Computed values

Task: estimate the MS0 result for a (010)-oriented surface of intermetallic Ta₂WMo₂ (space group Fmm2) (4.6-Å-thick slab).
Answer: electron work function 4.58 eV

Q: What does DFT-LDA give for a neutral Ti-on-Ag antisite (site 2 of 2) in K2Ag2TiSe4 (space group C222) (36-atom cell, from the pure elements) (remark: doubtful: it includes the strain energy of another functional's geometry)?
A: The ΔEf is -0.50 eV.

Task: estimate the WC result for Cd4 O1 S1 Se2 (space group Pc) (remark: doubtful: it includes the strain energy of another functional's geometry).
Answer: ΔEf -0.69 eV atom⁻¹

Task: estimate the DFT (PBEsol) result for a neutral tantalum-site vacancy in intermetallic TaMo₄ (space group I4/mmm) (cell size N_atoms = 25).
Answer: density of states within about 0.4 eV of the Fermi energy 0.653 states/eV per atom

Q: What does mBEEF give for a (0001)-oriented surface of intermetallic Mg₄Rh₂Ag₃ (space group P3̄m1) (8.4-Å-thick slab)?
A: The density of states within about 0.2 eV of the Fermi energy is 0.358 states/eV per atom.

Task: estimate the v2-sregTM result for a (100)-oriented surface of intermetallic Ag₄In₅ (space group C2/m) (15.0-Å-thick slab).
Answer: electron work function 4.17 eV

Q: What does PBEsol+SOC give for a (001)-oriented surface of intermetallic UPt (space group Cmcm) (6.0-Å-thick slab) (remark: doubtful)?
A: The density of states within about 0.2 eV of the Fermi energy is 2.861 states/eV per atom, the maximum atom-resolved spin moment is 1.200 μ_B and the magnitude of the largest atomic orbital magnetic moment is 1.017 μ_B.

Task: estimate the HSE06 hybrid DFT result for a (110)-oriented surface of intermetallic NbFe₂In (space group Fm3̄m) (4.3-Å-thick slab).
Answer: net magnetization 1.23 μB per atom

Q: What does DD-RSH-CAM give for cubic SrTiO₃ (space group Pm3̄m)?
A: The theoretical widest band gap in the vicinity of the Fermi level is 4.358 eV and the theoretical energy separation between the highest filled and lowest empty states is 4.358 eV.
In the lab, it shows a band gap of 3.22 eV (ellipsometry).

Q: What does DFT (PBEsol) give for a neutral nitrogen-site vacancy (site 4 of 4) in yttrium scandium indium nitride Y₃Sc₄InN₈ (space group P4̄m2) (pure-element reservoirs, 32-atom supercell)?
A: The ΔEf is 2.62 eV.

Task: estimate the r2SCAN-L result for intermetallic YPt₂Ga (space group P6₃/mmc).
Answer: density of states within about 0.2 eV of the Fermi energy 0.509 states/eV per atom

Q: What does HSE06 hybrid DFT give for the hafnium chromium nitride HfCrN (space group P4/nmm)?
A: The density of states within about 0.2 eV of the Fermi energy is 0.386 states/eV per atom.

Task: estimate the DFT (PBEsol) result for rutile-like CoC₄N₆.
Answer: maximum atom-resolved spin moment 0.833 μ_B
When it is measured, the ordered moment is 2.67 μB (for Co, neutron powder diffraction).

Q: What does MACE-MPA-0 (machine-learned potential) give for Al1 Ga3 S2 Se3 (space group Cm)?
A: The ΔEf is -0.55 eV atom⁻¹.

Q: What does DFT (PBEsol) give for a (001)-oriented surface of calcium vanadium oxide CaV₂O₆ (space group C2/c) (11.1-Å-thick slab)?
A: The IP is 6.83 eV.

Q: What does DFT-LDA give for a neutral copper-site vacancy in copper iodide CuI₃ (space group P1̄) (cell size N_atoms = 32)?
A: The density of states within about 0.4 eV of the Fermi energy is 0.692 states/eV per atom.

Q: What does DFT (PBEsol) give for a (001)-oriented surface of Ge1 Si2 (space group I4₁/amd) (H-passivated thin film, t = 12.4 Å)?
A: The IP is 4.80 eV.

Q: What does SOGGA give for the (100) surface of Co3NiSiGe (space group Pmn21) (3.7 Å film)?
A: The density of states within about 0.2 eV of the Fermi energy is 1.176 states/eV per atom, the spin polarization near the Fermi level is -50.80 % and the maximum atom-resolved spin moment is 1.371 μ_B.

Task: estimate the MACE-MPA-0+D3(BJ) (machine-learned potential) result for a 2D slab of S1 Sb2 Se1 Te1 (space group C2/m) (2L).
Answer: cleaving energy 0.36 J/m^2

Q: What does r2SCAN meta-GGA give for Ag1 S1 Se1 Y1 (space group P2₁)?
A: The orientationally averaged effective hole mass (harmonic average) is 0.565 m0.

Task: estimate the r2SCAN+rVV10 result for S substituting for I in BaH4O2I2 (space group C2/c) (1 in 8) (remark: doubtful: the result may have an error that comes from the set-up or the analysis).
Answer: maximum atom-resolved spin moment 0.556 μ_B

Task: estimate the HSE06 hybrid DFT result for intermetallic MgLaAg (space group P31m).
Answer: density of states within about 0.4 eV of the Fermi energy 0.761 states/eV per atom

Q: What does DFT (PBEsol) give for ordered NaGa₀.₅Al₀.₅O₂ (space group I4̄)?
A: The Hill shear modulus is 34.76 GPa, the E_Hill is 90.47 GPa, the c11 is 155.4 GPa, the c12 is 46.38 GPa, the c13 is 67.07 GPa and the c33 is 69.60 GPa.

Q: What does DFT (PBEsol) give for a neutral Se vacancy in MoCu3Se4 (space group P-43m) (32-atom cell) (remark: doubtful: the average over energy may be far from the value at the Fermi level itself, and can even change the other way)?
A: The density of states within about 0.4 eV of the Fermi energy is 0.586 states/eV per atom.

Task: estimate the r2SCAN meta-GGA result for a (010)-oriented surface of intermetallic CoPt₃Ni₂ (space group C2/m) (8.0-Å-thick slab).
Answer: electron work function 4.61 eV

Task: estimate the PET-OMat-S (machine-learned potential) result for a (100)-oriented surface of rubidium gallium iodide Rb₄GaI₅ (space group I4) (11.2-Å-thick slab).
Answer: E_surf 0.08 J/m^2

Q: What does DFT-LDA give for Ge substituting for W in WO3 (space group P-421m) (1 in 8) (remark: doubtful: the moment doesn't fit the electron count, so bands are partly filled on this k-mesh)?
A: The total magnetic moment per cell is 1.848 μ_B and the maximum atom-resolved spin moment is 0.816 μ_B.

Q: What does HSE06 hybrid DFT give for the (110) surface of Sc3Rh (space group Pnma) (7.8 Å film) (remark: doubtful: it includes the strain energy of another functional's geometry)?
A: The E_surf is 1.43 J/m^2.

Task: estimate the HSE06 hybrid DFT result for a (11-20) film of LaAl2Ge2 (about 8 Å thick) (remark: doubtful: this k-mesh is coarse for a metal).
Answer: electron work function 3.55 eV

Q: What does r2SCAN meta-GGA give for magnesium on the indium site (site 1 of 3) in intermetallic IrIn₆ (space group P4/mmm) (1 out of 24)?
A: The density of states within about 0.4 eV of the Fermi energy is 0.404 states/eV per atom.

Q: What does HSE12s give for a (112̄0)-oriented surface of Al1 Cd1 Sb1 Se1 (space group R3m) (10.8-Å-thick slab)?
A: The IP is 5.61 eV.

Q: What does PBEsol+U give for the strontium hafnium iron oxide Sr₃HfFe₂O₉ (space group P3̄m1)?
A: The density of states within about 0.4 eV of the Fermi energy is 0.256 states/eV per atom, the spin polarization near the Fermi level is 25.13 % and the maximum atom-resolved spin moment is 3.699 μ_B.